r2SCAN run on PdSbTi6 (Pm-3) finished: volume = 16.8 Å^3/atom
PET-OMat-S (machine-learned potential) run on Ga2Hf3Ru4Sc3 (I4/mmm) finished: volume = 17.5 Å^3/atom
HSE12s+SOC run on ordered TiGe0.25Si1.75 (P4mm) finished: volume = 14.2 Å^3/atom
HSE06 run on 3R-silver indium oxide, +2.4% [1-100] uniaxial strain finished: volume = 15.0 Å^3/atom [measured: unstrained AgInO2 (R-3m): volume 14.63 Å³/atom (diffraction)]